DFT results

Crystal  Space group  Case  Method  Calculated minimum direct band gap [eV]  observed
Al₄BaSe₇  Pc, no. 7  lattice parameters and atomic positions from r2SCAN+rVV10  evGW0  4.30  -
NaH3Se2O6  P21/c  -  DFT-HSE06  6.11  optical gap 4.9 eV (single crystal, 298 K, approximate value, optical absorption edge)
NaAsS2  P21/c  -  DFT (LDA)  1.28  band gap 2.23 eV
CsB₃O₅  P2₁2₁2₁, no. 19  at the r2SCAN geometry  DFT-HSE06  7.25  optical gap 7.42 eV (absorption edge)
CuLaOTe  P4/nmm, no. 129  at the r2SCAN geometry  HISS  2.57  band gap 2.31 eV (293 K, optical absorption edge)
MoCdTeO₆  P4̄2₁m, no. 113  lattice parameters and atomic positions from r2SCAN+rVV10  mTASK  4.09  band gap 3.59 eV (tetragonal)
C-type Y₂O₃  -  -  PBE+D3  4.23  band gap 5.6 eV (cubic)
In₃Ru  P4₂/mnm, no. 136  -  vdW-DF2  0.42  -
monoclinic NaSbS₂  C2/c, no. 15  at the r2SCAN geometry  LC-ωPBE  5.85  NaSbS2 (alloy, Fm-3m): smallest direct gap 2.0 eV (film, optical absorption)
zincblende AlP  -  at the r2SCAN geometry  r2SCAN0  5.21  smallest direct gap 3.6 eV (cubic, 4.2 K, at Γ point)
ZnCs₂Ge₃Te₈  P2₁2₁2₁, no. 19  lattice parameters and atomic positions from r2SCAN+rVV10  TASK  1.16  band gap 1.07 eV (orthorhombic)
monoclinic TiBa₂O₄  -  -  PBE0  6.62  -